## AlGaP2 (Cm, monoclinic)
PBEsol results
volume: 20.6 Å3/atom

## Si7C (P-43m, cubic)
PBE results
volume: 17.6 Å3/atom

## ZrO2 (Pca21, orthorhombic)
PBE results
volume: 11.6 Å3/atom
expt.: volume = 11.28 Å³/atom (diffraction)

## La3LuO6 (P3m1, trigonal)
PBE results
volume: 15.6 Å3/atom

## NaInO2 (R-3m, rhombohedral)
CHGNet 0.3.0 (machine-learned potential) results
volume: 12.9 Å3/atom

## Ga2TeSe (P63mc, hexagonal)
PET-MAD-S 1.6+D3(BJ) (machine-learned potential) results
volume: 27.2 Å3/atom

## MgZnSe2 (P3m1, trigonal)
PET-OMAD-S (machine-learned potential) results
volume: 24.2 Å3/atom

## WCrO6 (Pmm2, orthorhombic)
PBEsol results
remark: doubtful
volume: 13.3 Å3/atom

## Fe3Al (Fm-3m, cubic)
MEAM (force field) results
volume: 11.9 Å3/atom

## MgC2 (I4/mmm)
r2SCAN results
volume: 12.2 Å3/atom

## HgZn2S2Se (Imm2)
PET-OMAD-S (machine-learned potential) results
volume: 22.0 Å3/atom

## SnGeSb2Te3Se2 (Cm, monoclinic)
MACE-MPA-0 (machine-learned potential) results
volume: 31.8 Å3/atom

## Al3InAs4 (P-43m, cubic)
r²SCAN+D3(BJ)-ATM results
volume: 23.9 Å3/atom

## VGe2As (R3m)
rev-vdW-DF2 results
volume: 18.7 Å3/atom

## GaInAlN3 (C2/m, monoclinic)
PET-OMAD-S (machine-learned potential) results
volume: 10.1 Å3/atom

## zinc-blende AlAs (F-43m)
r2SCAN results
volume: 22.9 Å3/atom
expt.: volume = 22.67 Å³/atom (diffraction)

## Ga3Al2As5 (R3m, rhombohedral)
PBE results
volume: 23.7 Å3/atom

## Cr3Si-type Nb3Al
PBE results
volume: 17.5 Å3/atom

## InGa2N3 (Cmc21, orthorhombic)
PBE+D3 results
volume: 13.0 Å3/atom

## SiGe3 (Cm, monoclinic)
GFN1-xTB (tight binding) results
volume: 24.6 Å3/atom

## CdTe
BLYP results
volume: 37.7 Å3/atom
expt.: volume = 34.01 Å³/atom (diffraction)

## Fe3Co (Cmmm)
EAM (force field) results
volume: 11.5 Å3/atom

## h-WO3 (P6/mmm, hexagonal)
PBEsol results
volume: 15.0 Å3/atom
expt.: volume = 14.99 Å³/atom (diffraction)

## Co3AlFe2 (P-3m1, trigonal)
EAM (force field) results
volume: 11.9 Å3/atom

## Al6WO12 (R-3)
PBEsol results
volume: 9.1 Å3/atom

## Pb3ZrHfTiO9 (Pm, monoclinic)
PBEsol results
volume: 13.6 Å3/atom

## Be4Se3S (P-43m)
PET-OMAD-S (machine-learned potential) results
volume: 16.2 Å3/atom

## Hg2PBr (R3m)
PET-OMat-S (machine-learned potential) results
volume: 31.6 Å3/atom

## WMoSe4 (Cm, monoclinic)
vdW-DF2 results
volume: 23.5 Å3/atom

## K3B2Ta3O12 (P-62m, hexagonal)
MACE-MPA-0 (machine-learned potential) results
volume: 13.5 Å3/atom
expt.: volume = 13.02 Å³/atom (diffraction)

## tetragonal LaC2
PET-OMAD-S (machine-learned potential) results
volume: 16.6 Å3/atom
expt.: volume = 16.95 Å³/atom (diffraction)

## AlBSbAs (Pm)
r2SCAN results
volume: 20.9 Å3/atom